Calculated properties

NiTi [P21/m] was studied in CHGNet 0.3.0 (machine-learned potential), where its cell volume per atom equals 13.6 Å3/atom. In experiments on NiTi (P21/m), the volume is 13.68 Å³/atom (diffraction). Within DFT (PBE), C3GeSi6 [Cm] (remark: doubtful) is found to have an average DOS within approximately ±0.4 eV of the Fermi level of 0.172 states/eV per atom. Nb substituting for Ti (site 2 of 2) in ZrTi3Si8 [Cm] (1 in 6) was studied in MACE-MPA-0 (machine-learned potential), where its substitution energy equals 0.36 eV. A free-standing 2D crystal of Sn3MgO4 [Pmm2] (number of layers: 2) was studied in PBE+D3(BJ) (remark: doubtful), where its EA equals 3.64 eV. Within DFT (PBE), the (010) face of ordered NbAs0.5P0.5 [Imm2] (3.4 Å thick) is found to have an ionisation energy of 4.86 eV. Within DFT (PBEsol), a neutral phosphorus-site vacancy in Al2NP [P3m1] (periodic cell with 36 atoms) is found to have an average nearest-neighbor outward relaxation at the defect site of -0.204 angstrom and a maximum atomic displacement in the host lattice of 0.324 angstrom. The (100) surface of Hf4CN [Cmmm] (7.6 Å film) was studied in DFT (PBE), where its surface energy σ equals 2.38 J m⁻². A neutral selenium-site vacancy (site 3 of 4) in Mo3WS4Se4 [P3m1] (36-atom supercell, elemental reference states) was studied in optB88-vdW (remark: doubtful: it includes the strain energy of another functional's geometry), where its defect formation energy equals 2.44 eV. Within DFT (LDA), the (100) face of Ga3AsSb2 [I-4m2] (8.4 Å thick) is found to have an EA of 4.34 eV. Within PET-MAD-S 1.6 (machine-learned potential), a boron substitutional on carbon (next to 6 Zr) in NbZr3C4 [R-3m] (1 in every 16 substituted) is found to have a substitution energy of 1.45 eV. The (100) surface of PtPdGe2 [Pmn21] (9.1 Å film) was studied in DFT (PBE), where its surface energy σ equals 1.17 J m⁻². O substituting for N in InGaNAs [P3m1] (under +2.4% of biaxial strain in the (0001) plane (on the ordered crystal's own axes), 1 in 9) was studied in DFT (PBEsol), where its a-axis lattice constant equals 3.692 angstrom, its length of lattice vector c equals 6.490 angstrom, its average distance from the dopant site to its 4 nearest neighbors equals 2.312 angstrom and its ΔV_atom/V_atom equals 0.017 %. Within DFT (r2SCAN), MgMn3C [Pm-3m] (remark: doubtful) is found to have a bulk modulus B of 87 GPa. The (0001) face of rhenium [P63/mmc] (11.2 Å thick) was studied in DFT (PBE), where its work function equals 5.07 eV. In the lab, Re (hcp, P63/mmc) shows a work function of 5.5 eV ((0001) face, highest reported value). Within DFT (LDA), the (001) face of altaite (lead telluride) (9.7 Å thick) is found to have an ionisation energy of 4.75 eV. Measurements on PbTe (Fm-3m) find an ionisation energy of 5 eV (sum of gap and electron affinity). Within MACE-MPA-0 (machine-learned potential), the (110) surface of rock-salt HfN [Fm-3m] (12.7 Å film) is found to have a surface energy σ of 2.38 J m⁻².